Calculated properties

Task: estimate the r2SCAN result for Li4ZnGa in Cmcm.
Answer: minimum over directions of the r2SCAN phonon-limited resistivity ρ at 300 K 18.68 micro-ohm cm

Q: What does at 0 K, r2SCAN give for CuAu-ordered GaAlAs₂ in #115?
A: The maximum rij^S is 1.91 pm/V, the n³r^S in the optimum orientation is 58.0 pm/V and the largest clamped electro-optic figure of merit n³r/ε with ε along the field is 4.94 pm/V.

Q: What does r2SCAN+rVV10 give for Y₄Ga₂O₉ in #14?
A: The atomic volume is 14 Å3/atom.

Task: estimate the Boltzmann equation in r2SCAN result for ZrSnO₄ in #13 (temperature: 300).
Answer: BTE-calculated mean phonon thermal conductivity κph at 300 K using the r²SCAN functional 12.71 W/mK, smallest principal value of the lattice thermal conductivity tensor at 300 K from the Boltzmann transport equation with r²SCAN 10.44 W/mK, κL anisotropy (max/min) at 300 K from the r²SCAN phonon BTE 1.39, average frequency-normalised phonon linewidth at 300 K (Boltzmann transport, r2SCAN) 1.34 % and off-diagonal fraction κOD/κL at 300 K (BTE, r2SCAN) 2.99 %

Task: estimate the r2SCAN result for Ga3O3N in R-3m.
Answer: D_calc 6.28 g/cm³, decomposition energy (negative if stable) 49 meV/atom and E_coh 4.75 eV atom⁻¹

As measured, Sr2IrO4 (I41/acd) has a saturation moment per atom of 0.02 μB (weak ferromagnetic net moment from canted spins).
Q: What does r2SCAN give for distrontium iridium tetroxide in #139 (remark: the magnetic order is undecided)?
A: The magnetic moment per atom is 0.1 Bohr magnetons per atom.

Q: What does Boltzmann equation in the hybrid HSE06, with La's mass set to 45 give for pyrochlore lanthanum hafnate in #227 (temperature: 300, grain: 20, mass of: La, mass: 45.0)?
A: The average lattice thermal conductivity at 300 K for a grain size of 20 nm (BTE, HSE06, atomic mass of one element changed) is 1.80 W/mK.

Measurements on MgNb2O6 (Pbcn) find a formation enthalpy of -2576 kJ/mol (powder, DSC heat of reaction of MgO with Nb2O5).
Q: What does HSE06 give for magnesium niobate in #62?
A: The ΔHf is -2.7 eV atom⁻¹.